Simulation summary

| formula | symmetry | case | functional | remark | result | observed |
|---|---|---|---|---|---|---|
| BiMnO3 | C2/c | - | r²SCAN+rVV10 | - | calculated electronic band gap 0.00 eV | band gap 0.9 eV (monoclinic distorted perovskite, powder, soft X-ray emission and absorption) |
| half-Heusler MgCuSb | F-43m | - | r²SCAN | - | shear modulus 44 GPa; elastic modulus (E) 110 GPa | - |
| NbV$_{3}$O$_{8}$ | No. 8 | - | r²SCAN+U | - | density ρ 4.25 g/cc; energy relative to the most stable decomposition products 30 meV/atom | - |
| ThHOCl | R-3m | - | HSE06+D3 | - | magnetic moment per atom 0.00 μB per atom | - |
| Ba$_{8}$Ca$_{8}$La$_{8}$Bi$_{7}$AsO$_{48}$ | No. 12 | - | r²SCANh | - | magnetic moment per atom 0.00 μB per atom | - |
| inverse spinel Zn2SnO4 | Imma | interstitial Mg | r²SCAN | with one Zn atom pushed out of its site, may include the filling of a band, with the framework broken | binding energy of a single interstitial Mg atom 0.60 eV | - |
| Na2SO3 | P-3 | - | HSE | - | calculated E$_{g}$^dir 6.72 eV; density ρ 2.62 g/cc; energy relative to the most stable decomposition products 81 meV/atom | density 2.633 g/cm³ |
| LaIn$_{3}$S$_{6}$ | No. 11 | - | r²SCAN | - | hydrogenic donor binding energy 7.8 meV; hydrogenic donor radius 44.2 angstrom; static permittivity ε$_{s}$ in the screened Coulomb potential of a point charge 20.8 | - |
| Ca3La3Pt4 | R-3 | - | r²SCAN+rVV10, quasi-harmonic to first order | - | r²SCAN orientation-averaged coefficient of linear thermal expansion at 300 K 12.1 10⁻⁶/K; average linear thermal expansion coefficient from 300 to 1000 K calculated with r2SCAN 12.4 10⁻⁶/K; Grüneisen γ (300 K, r²SCAN) 1.37; r2SCAN thermal pressure coefficient at 300 K 2.15 MPa/K | - |
| Th2Ni5B4 | C2/m | (111) surface, no spin | r²SCAN | - | E$_{vac}$ − E$_{F}$ 4.29 eV | - |
| α-P$_{4}$S$_{3}$ | - | interstitial Zn atom | the study of a defect in DD-RSH-CAM (with r²SCAN+rVV10's lattice and size correction) | - | DD-RSH-CAM donor transition level below the conduction band minimum 2.12 eV; DD-RSH-CAM acceptor ionisation energy of the defect, measured from the valence band edge 3.69 eV; DD-RSH-CAM depth of the defect's deepest level from the nearer band edge 2.07 eV | - |
| Sr4Ca3Co4Ge(PO4)8 | P1 | - | r²SCAN+U | - | density ρ 3.92 g/cc; energy relative to the most stable decomposition products 37 meV/atom | - |
| (111)-oriented Sc$_{5}$Sn$_{4}$ surface | No. 62 | - | r²SCAN | - | surface formation energy 1.13 J/m2 | - |
| orthorhombic LiMgN | - | - | HSE | - | calculated E$_{g}$^dir 3.48 eV; density ρ 2.44 g/cc; energy relative to the most stable decomposition products -67 meV/atom | LiMgN (alloy, Fm-3m): band gap 3.2 eV (photoacoustic spectroscopy); LiMgN (antifluorite type): density 2.41 g/cm³ |
| La$_{2}$NiIr$_{2}$ | No. 64 | - | r²SCAN | - | formation energy from the elements -0.65 eV per atom | - |
| M-YTaO$_{4}$ | No. 15 | - | HSE | - | electronic dielectric constant 4.07; wavenumber of the lowest optical phonon at the Γ point 117 1/cm; top of the phonon spectrum at Γ with the LO–TO correction applied 846 1/cm | - |
| Cu$_{2}$In$_{2}$Te$_{3}$S | No. 5 | interstitial O atom | the study of a defect (r²SCAN+rVV10, against HSE06's band edges) | - | defect formation enthalpy at mid-gap E$_{F}$ under the growth conditions most favourable to the defect 1.67 eV; interstitial E$_{f}$ at E$_{F}$ = E$_{g}$/2 (elemental chemical potential) -0.71 eV | - |
| K3GeTe3 | C2/c | - | an optimally tuned hybrid with spin-orbit coupling | - | calculated electronic band gap 2.50 eV | - |
| ZnBeSi$_{2}$N$_{4}$ | No. 82 | - | r²SCAN+rVV10 | - | incompressibility 227 GPa | - |
| KNaTe | No. 62 | - | HSE06+D3 | - | volume 31.0 Å3/atom | volume 33.78 Å³/atom (diffraction) |
| (115)-oriented Ni$_{15}$Cu$_{4}$Ga surface | No. 123 | - | RPBE | - | energy of hydrogen adsorption with the revised Perdew–Burke–Ernzerhof (RPBE) functional -0.57 eV; E$_{ads}$ of CH$_{3}$ (RPBE) 0.75 eV; relative adsorption energy E$_{ad}$(H) − E$_{ad}$(CH$_{3}$) at the RPBE level -1.32 eV | - |
| Nd$_{2}$Zr$_{2}$O$_{7}$ | No. 227 | - | HSE | 4f levels left out | calculated electronic band gap 5.10 eV | - |
| Sr$_{2}$TaMoO$_{6}$ | No. 87 | - | r²SCAN+rVV10 | - | calculated E$_{g}$^dir 1.11 eV | - |
| KMn$_{5}$(SeO$_{3}$)$_{6}$ | No. 15 | - | r²SCAN+U | - | shear modulus 26 GPa; elastic modulus (E) 66 GPa | - |